compound  symmetry  functional  result  experiment
HfNbNi<sub>4</sub>Si<sub>4</sub>  P4/mmm  DFT (r2SCAN)  shear modulus 86.5 GPa; Young's modulus 227 GPa  -
Pt<sub>3</sub>In<sub>7</sub>  Im-3m  DFT (r2SCAN)  volume 21.5 Å³/atom  volume = 20.95 Å³/atom (293 K, diffraction)
RhF<sub>7</sub>  Fmm2  DFT (r2SCAN)  largest atomic moment 0.86 μB; magnetisation 0.00 T; lead of parallel spins over the best other order -7 meV per magnetic atom  -
K2CS3  C2/c  DFT (r2SCAN)  volume 26.9 Å³/atom  -